First-principles data

AlB2-type scandium diboride by rVV10 → V/N 10 Å³/atom; vs experiment: volume = 10.08 Å³/atom (diffraction)
Cu4Hg2SiGeS8 (Pm, No. 6), [100] axis strained uniaxially by -1% by DFT (PBEsol) → V/N 19 Å³/atom
Mo2Ge (molybdenum germanide) (P4/nmm, No. 129) by r²SCAN+SOC → V/N 16 Å³/atom
MgPb2SnSe4 (magnesium lead tin selenide) (C2/m, No. 12) by DFT (PBEsol) → V/N 26 Å³/atom
Ca-Mg-In compound CaMgIn (P4/nmm, No. 129), at 2 GPa by DFT (LDA) → V/N 25 Å³/atom
Al2B3P4Sb (R3m, No. 160) by SCAN+rVV10 → V/N 16 Å³/atom
YScIn2N4 (yttrium scandium indium nitride) (R-3m, No. 166), [0001] axis strained uniaxially by -0.8% by MACE-MPA-0 (machine-learned potential) → V/N 13 Å³/atom
HfMoS3Te (P3m1) by BEEF-vdW → V/N 23 Å³/atom